First-principles data

1. free-standing GeO2(110) (α-PbO2-type parent phase, Pbcn, No. 60, thickness of 5 cation layers), Miller indices referred to a 4.3 × 5.3 × 4.8 Å cell, clean surface: LDA on r²SCAN+rVV10 geometries (remark: not checked against measurements) surface energy (mean of both faces) 1.5 J/m², energy relative to the bulk rutile (P42/mnm) phase 404.9 meV per cation, energy of the crystal that it was cut from relative to the bulk rutile (P42/mnm) phase 91.3 meV per cation, magnitude of the difference between its faces' vacuum levels 0.01 eV
2. gaseous MoO(OH), name: hydroxooxomolybdenum: ωB97X-D3(BJ) zero-point energy 0.426 eV
3. monoclinic HfO2, Rh_Hf: DD-RSH-CAM emission width at 300 K (electron capture at charge 0) 0.64 eV
4. gas-phase reaction InH2(SiMe3) → InH + SiHMe3: ωB97M-V//PBE0-D3(BJ) (remark: not checked against measurements) activation enthalpy at 298 K (one step) 126.7 kJ/mol, Gibbs energy of activation at 298 K and 1 bar (one step) 134 kJ/mol, Gibbs energy of activation at 500 K and 1 bar (one step) 139 kJ/mol, Gibbs energy of activation at 700 K and 1 bar (one step) 145 kJ/mol
5. reaction Ru(chd)(CO)3* + O* → Ru(cyclo[CH2CHCHCHCHCH])(CO)3* + OH* on Ru(0001), chd: 1,3-cyclohexadiene: RPBE//rev-vdW-DF2 activation barrier from the separately adsorbed reactants 1.95 eV
6. vapor-phase elimination of atomic F from MnOF to give MnO: PBE0-D3(BJ)//ωB97X-D3(BJ) (remark: not checked against measurements) bond dissociation energy at 0 K 4.72 eV
7. ZnF2(110) + 1 ZnF2 unit, reaction Zn* + F* + CH4(g) → Zn(CH3)* + HF(g) at the added Zn atom (originally bonded to 5 F), surface area of 1.65 nm² per cell: HSE06-D3(BJ)//r²SCAN+rVV10 (remark: not checked against measurements) reaction energy of the ligand's uptake 1.10 eV
8. a-In–Ga–Zn–O with cation ratio In:Ga:Zn = 2:1:1, Zn atom (bonded to 4 O at 1.91 to 2.14 Å), no defects, quench #4: LAK on r²SCAN geometries (remark: such values missed their lab check; a learned potential made the glass) quadrupole coupling C_Q of ⁶⁷Zn -24.4 MHz
9. reaction Ir(CH2CHCHCH2)(Cp)* + O* → Ir(cyclo[CCHCHCHCH])(CH2CHCHCH2)* + OH* on Ir(211): optB88-vdW//rev-vdW-DF2 (remark: the same calculation in rev-vdW-DF2 missed its lab check; the barrier may be far too high, as the path may not begin at the reactant's lowest pose) activation barrier from the separately adsorbed reactants 1.25 eV
10. CsCl-type ZrOs: r²SCAN lattice constant a 3.273 Å [measured: a = 3.263 Å (diffraction)]
11. (110) face of rutile TiO2 without adsorbates, etch step *TiBr + HBr(g) → *TiBr-Br + H (on 1 O) (HBr splitting its H-Br bond; once the site has reacted with 1 HBr), surface area of 1.15 nm² per cell: r²SCAN+rVV10 (remark: not checked against measurements; sensitive to the slab's thickness) adsorption energy before reaction (negative if bound) -0.35 eV
12. a-In–Ga–Zn–O with cation ratio In:Ga:Zn = 10:1:1, In atom (bonded to 6 O; 3.60 Å from the defect) at an O vacancy holding one H (charge -1; as H on metal; the missing O was bonded to 2 In and 1 Ga; nearest metals Ga at 2.0 Å, In at 2.7 Å, In at 3.0 Å, In at 3.1 Å and In at 3.4 Å): r²SCAN (remark: not checked against measurements; a learned potential made the glass; it may ionize in a larger cell; metals trap two of the electrons, and in HSE06 such forms are almost never as stable as charge +1; includes a lasting rearrangement of the glass; without the cell's charged background, about 0.2 eV higher per unit of positive charge; with the core hole its sign may differ) initial-state In 1s binding-energy shift (relative to its element's mean in the defect-free film) 0.00 eV, initial-state In 1s binding-energy shift (relative to the same atom without the defect) 0.08 eV
13. lone Rh adatom on H/Si(111) with every first-layer Si atom bearing one H, surface reaction allowed: r²SCAN+rVV10 (remark: this method missed its lab check; it reacts with the surface, and a lower structure may well be missing) binding energy against the free atom (positive if bound) 4.58 eV
14. aqueous cleavage of the Ge-S bond of Ge(OH)3-SGeH3 (a cluster model of sulfur-passivated germanium) by H3PO4, associative alternative to the lowest reaction path identified, at 1 M etchant with 3 more explicit waters: ωB97M-V/C-PCM//B3LYP-D4 (remark: this method missed its lab check) Gibbs energy barrier at 25 °C (largest rise from the reactants or any minimum reached first) 77.5 kJ/mol
15. neutral C atom interacting with a neutral Co atom in vacuum, lowest state found, referenced to the free atoms: scalar-relativistic MP2 (remark: not checked against measurements) interaction energy (0.8 Å apart) 45.98 eV, interaction energy (0.9 Å apart) 22.66 eV
16. clean Pt(111) surface, reaction SiMe3(NMe2) → C5H14NSi* + H* (by C-H scission; SiMe3(NMe2) = (dimethylamino)trimethylsilane), 10 Pa gas pressure, 1.07 nm² cell: transition-state theory on rev-vdW-DF2//r²SCAN+rVV10 (remark: this method missed its lab check on sticking probabilities; assumes that the H is carried off; its electronic state is in doubt) log10 of the net rate per site in s⁻¹, ignoring competing reactions (150 °C) 4.2, log10 of the net rate per site in s⁻¹, ignoring competing reactions (250 °C) 3.4, log10 of the net rate per site in s⁻¹, ignoring competing reactions (350 °C) 2.4, log10 of the net rate per site in s⁻¹, ignoring competing reactions (450 °C) 1.7
17. gaseous GeCl3(OSiMe3), name: trichloro(trimethylsiloxy)germane: ωB97M-V//ωB97X-D3(BJ) Cl 3p share of the extra electron's orbital in the relaxed anion 47 %, Ge 4s share of the extra electron's orbital in the relaxed anion 30 %, Ge 4p share of the extra electron's orbital in the relaxed anion 14 %, root-mean-square radius of the extra electron's orbital in the relaxed anion 2.2 Å
18. α-As2Se3, Ti_As, site 4e (3 × Se, mean bond length 2.42 Å): r²SCAN+rVV10 (remark: this charge state isn't settled) distance from the Ti atom to its nearest neighbour, Se (charge -3) 2.50 Å, displacement of the Ti atom from the lattice site (charge -3) 0.80 Å
19. the reaction C2H5* → C2H4* + H* on Mo(321): harmonic transition-state theory on rev-vdW-DF2 (remark: this method missed its lab check on barriers) log10 of the forward rate constant in s⁻¹ (200 °C) 11.9, log10 of the forward rate constant in s⁻¹ (300 °C) 12.1, log10 of the forward rate constant in s⁻¹ (400 °C) 12.3, log10 of the backward rate constant in s⁻¹ (300 °C, per site at unit coverages) 7.9
20. transition state of the gas-phase reaction Hf(CH3O)3Cp + HOSiH2OSiH2OH → Hf(OSiH2OSiH2OH)(CH3O)2Cp + CH3OH, singlet path; second reactant: a molecular model of a pair of neighbouring silanols; surface modeled: silica: ωB97X-D3(BJ) Hf-O distance (breaking bond) 2.14 Å, Hf-O Mayer bond order (breaking bond) 0.63, H-O distance (breaking bond) 1.16 Å, H-O Mayer bond order (breaking bond) 0.51, Hf-O distance (forming bond) 2.27 Å, Hf-O Mayer bond order (forming bond) 0.45
21. cubic RuAl (space group No. 221), unsupported (111) film with a thickness of 1.12 nm, made, 13 atomic planes, Al termination on each side, ordered Cl adsorption on the top surface at 6.5 atoms nm⁻²: PBEsol on rescaled r²SCAN geometries density of states at the Fermi level (per atom of the conductor) 0.956 states/(eV atom)
22. amorphous SiO2 with 4.1×10¹⁴ OH/cm², reaction O-H* + Ta(NMe2)5 → O-Ta(NMe2)4* + HNMe2 (Ta(NMe2)5 = pentakis(dimethylamido)tantalum) at a full inhibitor layer of acetic acid (bound by AcOH + OH* → C2H3O2* + H2O; 3.4 per nm²), less one molecule per cell,, 10 Pa gas pressure, 1.45 nm² cell: transition-state theory on rev-vdW-DF2//r²SCAN+rVV10 (remark: not checked against measurements; from a constrained structure, not a true saddle; one patch of a glass that a learned potential made; the slab has a lower form; with estimated vibrations) log10 of the net rate per site in s⁻¹, ignoring competing reactions (150 °C) -2.4, log10 of the net rate per site in s⁻¹, ignoring competing reactions (250 °C) -2.8, log10 of the net rate per site in s⁻¹, ignoring competing reactions (350 °C) -3.0
23. zinc-blende AlP (space group No. 216), Mo_i, Δμi = 0 for all elements, relative to the elemental phases: r²SCAN with HSE06 band edges (remark: a lower state may be missing; not checked against measurements) formation energy with Fermi level in mid gap 2.69 eV, most stable charge with Fermi level in mid gap 1 e
24. orthorhombic Cu3Ge (space group No. 59), shear displacement by [100] across the (010) plane, glide-plane interlayer distance 2.08 Å, b the shortest and a the longest cell axis: r²SCAN (remark: not checked against measurements) unstable stacking fault energy (relaxed only along the normal) 649 mJ/m², fraction of the slip at the energy's maximum (relaxed only along the normal) 0.27, greatest restoring stress (relaxed only along the normal) 7.72 GPa